First-principles data

- alpha-germanium monoselenide (space group Pnma, no. 62), Ge<sub>Se</sub>[0], 32-atom supercell: rVV10 theoretical gap between filled and empty levels 0.133 eV
- In<sub>3</sub>GaP<sub>4</sub> (space group Cm, no. 8), (010) surface, 8.2 Å thick film: DFT-PBEsol electron affinity 4.02 eV
- RuIr (space group P4/mmm, no. 123), H<sub>i</sub>[0], 32-atom supercell: DFT-PBEsol (remark: doubtful: the result may have an error that comes from the set-up or the analysis) density of states within about 0.4 eV of the Fermi level 0.873 states/eV per atom
- WSSe (space group P-6m2), neutral S interstitial, 24-atom cell: PBE+D3(BJ) largest shift of a host atom 1.468 Å
- TiNbCN (space group P3m1, no. 156), (11-20) surface, 5.9 Å thick film: DFT-PBEsol mean distance to the nearest neighbour 2.029 Å, distance between the film's outermost nuclei 4.293 Å, shortest distance between two atoms 1.927 Å
- GST124 (space group R3m, no. 160), 2D sheet, 1-layer: r2SCAN+rVV10 (remark: doubtful) electron affinity 4.16 eV
- Sb2SSeTe (space group P21/m, #11), two-dimensional (2D) nanosheet, layer count 2: r2SCAN+rVV10 mean electron effective mass 0.13 m_e
- hafnium dioxide (space group P4<sub>2</sub>/nmc, no. 137), Hf<sub>i</sub>[0], 24-atom supercell: DFT-PBEsol largest shift of a host atom 0.204 Å
- InAl<sub>2</sub>Ga<sub>3</sub>N<sub>6</sub> (space group Pm, no. 6): DFT-PBE volume 12.0 Å³/atom
- Zn3SSeTe (space group P3m1, #156), neutral Zn-on-Te antisite defect, cell size N_atoms = 24: HSE06@PBE (remark: doubtful: differences from other cells or methods may come from unequal k-meshes, smearings or other settings) theoretical widest gap near the Fermi level 1.058 eV
- PtTe (space group R-3m, no. 166), (10-11) surface, 13.5 Å thick film: SevenNet-l3i5 (machine-learned potential) surface energy 0.72 J/m2
- Ti2CO (space group R-3m): DFT (LDA) elastic constant C33 447.6 GPa, elastic constant C44 172.1 GPa
- GaAl<sub>3</sub>N<sub>4</sub> (space group P3m1, no. 156): DFT-r2SCAN theoretical widest gap near the Fermi level 4.052 eV, theoretical gap between filled and empty levels 4.052 eV; vs lab value: Al0.75Ga0.25N (alloy, wurtzite, P63mc): band gap = 5.25 eV (film, 300 K, deep-UV photoluminescence)
- TaMoS3Se (space group P3m1), Nb substituting for Mo, 1 in 4: PBE+D3(BJ) lattice constant a 3.281 Å, lattice constant c 12.12 Å, mean distance from the doped site to its 6 nearest neighbours 2.458 Å, change in volume per atom 0.899 %
- SnSi<sub>3</sub>Ge<sub>4</sub> (space group C2, no. 5), Ga<sub>Si</sub> (site 3 of 3), substituted fraction x = 1/12: DFT-PBE (remark: doubtful: it includes the strain energy of another functional's geometry) substitution energy 0.00 eV
- Al5PAs4 (space group P1), neutral Al vacancy (site 3 of 5), 30-atom cell: PBE+rVV10L (remark: doubtful: the moment doesn't fit the electron count, so bands are partly filled on this k-mesh) net spin moment of the cell 1.13 μB, largest spin moment on one atom 0.184 μB